First-principles data

| Compound | Space group | System | measured | Functional | Remark | Result |
|---|---|---|---|---|---|---|
| Cs2SnCl3I | I4mm, #107 | - | - | DFT-r2SCAN | - | directional harmonic mean hole mass ⟨1/mh*⟩⁻¹ 0.248 m_e |
| ScMnFeCo3 | R3m, #160 | - | - | DFT-r2SCAN | - | formation energy from the elements -0.26 eV atom⁻¹ |
| Hf2ZrCN2 | P3m1 | +3% uniaxial strain along [11-20] | - | SevenNet-l3i5 (machine-learned potential) | without LO-TO splitting | ω_max(Γ) 540 cm⁻¹ |
| Be2HgZnTe4 | Pmm2 | - | - | r²SCAN+rVV10 | doubtful | directional harmonic mean hole mass ⟨1/mh*⟩⁻¹ 0.274 m_e |
| RhSi2 | Fm-3m, #225 | - | - | SCAN | - | theoretical electronic band gap 0.00 eV |
| GaBr2 | C2/m | - | - | rVV10 | doubtful: it relaxed to a cell whose proportions differ from the given one's by over 8% | average volume per atom 32.1 Å3/atom |
| TaHfWMo | F-43m, #216 | on the lattice of TaNbWMo | - | DFT-PBEsol | - | electron-phonon resistivity at 300 K 9.2 μΩ·cm |
| Hg5S2Te3 | I-4m2 | - | - | WC | - | average volume per atom 29.8 Å3/atom |
| La2NiP2 | I4/mmm | +3% biaxial strain in the (100) plane | - | DFT-r2SCAN | - | lowest zone-centre optic mode frequency (negative when imaginary) 62.26 cm⁻¹ |
| Y2PdAg | Amm2, #38 | - | - | PET-OMat-S (machine-learned potential) | - | formation energy from the elements -0.62 eV atom⁻¹ |
| Sc3InN4 | C2/m | - | - | DFT-PBEsol | - | average volume per atom 11.5 Å3/atom |
| HfMo3C4 | Cmmm, #65 | on the lattice of HfTa3C4 | - | DFT-r2SCAN | - | density of electronic states g(E) within roughly 0.2 eV on either side of the Fermi level 0.567 states/eV per atom |
| Li2CdZnAs2 | R3m | - | - | PET-MAD-S 1.6 (machine-learned potential) | without LO-TO splitting | ω_max(Γ) 345 cm⁻¹ |
| Li4OI2 | I4/mmm, #139 | on the lattice of Li4OBr2 | - | DFT-PBEsol | - | theoretical smallest direct gap 4.504 eV |
| BaSrRh2Co2As4 | C222, #21 | - | - | PBEsol+DMFT | - | highest long-lived on-site d-electron moment in the paramagnetic (PM) phase 0.348 μ_B; largest instantaneous d-shell magnetic moment 1.470 μ_B; quasiparticle mass enhancement 1/Z 1.326 |
| NbRuNiAl | I-4m2, #119 | at 4 GPa | - | HSE03+SOC | - | average volume per atom 13.6 Å3/atom |
| Ti2S3Se | C2/m, #12 | on the lattice of Zr2S3Se | - | rVV10 | without LO-TO splitting | ω_max(Γ) 332 cm⁻¹ |
| FeCd2Ag | P4/mmm | - | - | MACE-MPA-0 (machine-learned potential) | - | average volume per atom 17.9 Å3/atom |
| MoCrN | P4/nmm, #129 | - | - | DFT-PBEsol | - | average volume per atom 10.4 Å3/atom |
| Be2Cd2ZnHgS6 | Cm, #8 | +2.25% shear strain between [100] and [010] | - | DFT-HSE06 | - | theoretical smallest direct gap 2.354 eV |
| PdNiGa2 | P4/mmm, #123 | - | - | DFT-PBEsol | - | formation energy from the elements -0.50 eV atom⁻¹ |
| Ba3Sb2O8 | R-3m, #166 | -1.2% biaxial strain in the (0001) plane | - | DFT (LDA) | - | strain energy per atom 1.947 meV/atom; direction-averaged in-plane stress σip (positive for tension) -1.422 GPa |
| Ac4Se3SBr4 | I-42m, #121 | - | - | DFT-HSE06 | - | theoretical electronic band gap 3.52 eV |
| Sc3Ru2Au | P4/mmm, #123 | - | - | SevenNet-0 (machine-learned potential) | - | lowest zone-centre optic mode frequency (negative when imaginary) 57.25 cm⁻¹ |
| Nb5W3 | P4/mmm, #123 | - | - | DFT-r2SCAN | - | density of electronic states g(E) within roughly 0.2 eV on either side of the Fermi level 0.868 states/eV per atom |
| VInPF6 | P3, #143 | - | - | PBEsol+SOC | - | largest local magnetic moment (spin contribution) 2.607 μ_B; maximum absolute m_orb over all atomic sites 0.055 μ_B |
| Ga2BN2As | Imm2, #44 | - | - | PET-MAD-S 1.6+D3(BJ) (machine-learned potential) | - | highest phonon frequency at q = 0 for the cell used in the calculation 824.9 cm⁻¹ |
| ZrHf2Ru | P4mm | - | - | DFT (LDA) | - | density of electronic states g(E) within roughly 0.2 eV on either side of the Fermi level 0.975 states/eV per atom; Fermi-surface average of vF 3.814 10⁵ m/s |
| Ta2W7 | P-3m1, #164 | - | - | r²SCAN-L | - | average volume per atom 16.5 Å3/atom |
| atokite (Pd3Sn) | - | +0.75% biaxial strain in the (111) plane | unstrained Pd3Sn (Pm-3m): volume = 15.71 Å³/atom (diffraction) | PET-OMAD-S (machine-learned potential) | - | average volume per atom 15.8 Å3/atom |
| hexagonal WSi2 | P6222 | +2% biaxial strain in the (10-10) plane, other dimensions held | - | DFT-r2SCAN | - | lowest zone-centre optic mode frequency (negative when imaginary) 147.3 cm⁻¹ |
| InAl3N3Sb | P3m1, #156 | - | - | vdW-DF3-opt1 | - | average volume per atom 15.8 Å3/atom |